Simulation summary

(110) HgZnTe2 surface (I-42d), 11.1 Å thick
functional: SevenNet-0 (machine-learned potential)
surface energy: 0.1 J m⁻²

Ca3Pt3NiPd2Ge6 (F222)
functional: DFT-PBEsol
cell volume per atom: 18 Å^3/atom

Hf4ZrS8Te2 (C2/m), sheet, layer count 1
functional: vdW-DF2
remark: doubtful: it includes the strain energy of another functional's geometry
E_f: -1.5 eV/atom

(110) La4As2TeS surface (Imma), 9.2 Å thick
functional: DFT-PBEsol
surface energy: 0.6 J m⁻²

Sr2AuGa4Ge3 (P-4m2), neutral Sr interstitial, 40-atom cell, from the pure elements
functional: PET-OMat-S (machine-learned potential)
E_form: 1.7 eV

(001) BaIrAs2 surface (Cmcm), 9.0 Å thick
functional: HSEsol
remark: doubtful: it includes the strain energy of another functional's geometry
surface energy: 0.8 J m⁻²

HfNb2TiO8 (Imm2)
functional: DFT-PBEsol
E_f: -2.9 eV/atom

BaAl2O4 (P6322), As substituting for O (5-fold site), 1 in 24
functional: hybrid DFT (HSE06)
remark: doubtful: it includes the strain energy of another functional's geometry
substitution energy: 6.9 eV

Ba2Mg4Sn3Bi (P-4m2), neutral Bi-on-Ba antisite, 30-atom cell, from the pure elements
functional: DFT (r2SCAN)
E_form: 3.3 eV

(11-20) Ni3Cu surface (R-3m), 6.2 Å thick
functional: DFT (r2SCAN)
remark: doubtful: it includes the strain energy of another functional's geometry
surface energy: 2.3 J m⁻²

Ti4CdCu (Cmmm)
functional: optB88-vdW
DOS near EF (about ±0.4 eV): 0.989 states/eV per atom

InGa4N5 (Cm), neutral vacant nitrogen site (site 4 of 5), simulation box of 30 atoms
functional: DFT-PBEsol
computed largest energy gap near the Fermi level: 1.942 eV
computed highest occupied to lowest unoccupied eigenvalue gap: 0.000 eV
experimental value: InGa4N5 (alloy, P63mc): band gap = 2.58 eV (film, 51 nm, band-edge photoluminescence peak)